DFT results

[r²SCAN] NaSrSb in P63/mmc, -0.5% uniaxial strain along [1-100]: E_strain = 0.049 meV/atom, tension-positive uniaxial stress = -0.094 GPa
[PET-OMat-S (machine-learned potential)] Ti2Mn2Pd2AlGe in P-4m2: c44 = 74.77 GPa, ν_VRH = 0.342, longitudinal sound speed in the polycrystalline material = 5.452 km/s, vt (polycrystal) = 2.669 km/s, Debye temperature ΘD from the average sound velocity = 371.8 K
[HSE06] ordered Ga0.5Al0.5Se in I4/mcm, +1.5% (001) biaxial strain: calculated minimum direct band gap = 0.765 eV, E_strain = 1.877 meV/atom, average in-plane normal stress (+ tensile, − compressive) = 0.866 GPa
[r²SCAN] CuNbO3 in P2_1/c, -2% (001) biaxial strain: volume per atom = 10.9 A^3/atom; vs observed: unstrained CuNbO3 (C2/m): volume = 13.54 Å³/atom (diffraction)
[PBEsol] YTaO4 in Cmc21, -3% uniaxial strain along [001]: calculated band gap = 3.56 eV; vs observed: unstrained YTaO4 (phase not stated): optical gap = 5.0 eV (luminescence excitation spectrum)
[HSE06] TaP in Fm-3m: volume per atom = 15.8 A^3/atom
[BEEF-vdW] BeS in P4_2/mnm: volume per atom = 15.2 A^3/atom
[PBEsol+D3(BJ)] I3Lu in P6_3/m, applied [0001]–[11-20] shear of +3.6%: calculated minimum direct band gap = 2.282 eV; vs observed: unstrained I3Lu (R-3): band gap = 4.2 eV
[SevenNet-l3i5 (machine-learned potential)] InLa2O6Sc in C2/m: bulk modulus B0 = 142 GPa
[LDA] Y2S2Se in Immm, on the lattice of Bi2S2Se: electron band mass = 0.44 mₑ
[PET-OMat-S (machine-learned potential)] IrPt4Ag3 in P3m1: lowest Γ-point phonon frequency excluding acoustic modes (imaginary reported as negative) = 18.32 cm-1
[PBEsol] CuInIrTi in F-43m, +1.6% (111) biaxial strain: DOS within ~0.2 eV of EF = 0.854 states/eV per atom, average vF = 2.837 10⁵ m/s, E_strain = 6.389 meV/atom, average in-plane normal stress (+ tensile, − compressive) = 4.296 GPa